Ba2PtSi in No. 38, (010) face, 10.1-Å-thick slab by SG4 => WF 2.4 eV
ZrS in P4/nmm by r2SCAN+SOC => V/N 18 Å³/atom; vs expt.: volume 19.88 Å³/atom (diffraction)
Ta2NbSi2 in No. 127, W_Nb, substitution level 1/6 by PET-OMat-S (machine-learned potential) => substitution energy 0.8 eV
CrMoCN in No. 156 by PET-OMat-S (machine-learned potential) => lowest ω_opt(Γ) (< 0 if imaginary) 169.8 cm-1
Hf3Rh2CuGaAl2 in No. 38, (010) face, 18.5-Å-thick slab by LDA (remark: doubtful) => electronic density of states near the Fermi level (within about 0.2 eV) 0.487 states/eV per atom
Mn2ZrWO8 in Cmmm, (010) surface, 3.5 Å film by HSE (remark: not the ground state) => ionisation energy 8.1 eV
Y2GaSi2 in No. 127, H_i (q = 0), 30 atoms per supercell by HSE => electronic density of states near the Fermi level (within about 0.4 eV) 0.300 states/eV per atom
Nb3Se5 in P1, neutral Nb vacancy (site 5 of 6), 48-atom cell, Nb-rich by optB88-vdW (remark: doubtful: it includes the strain energy of another functional's geometry) => defect formation enthalpy ΔH_f 3.5 eV
ScAg2Sb in No. 123 by r2SCAN+D3(BJ)-ATM+SOC => electronic density of states near the Fermi level (within about 0.4 eV) 0.282 states/eV per atom
Y4PdCu2Zn, (11-20) film, about 7 Å thick ({110} on the underlying cubic axes) by GGA-PBEsol => WF 3.4 eV
V6W5Mo in No. 71, (001) face, 6.4-Å-thick slab by HSE => theoretical energy gap 0.0 eV
TiAuAl, thin (11-20)-oriented layer, thickness ~9 Å, Cd replacing the outermost Al atoms by HSE => electronic density of states near the Fermi level (within about 0.2 eV) 0.780 states/eV per atom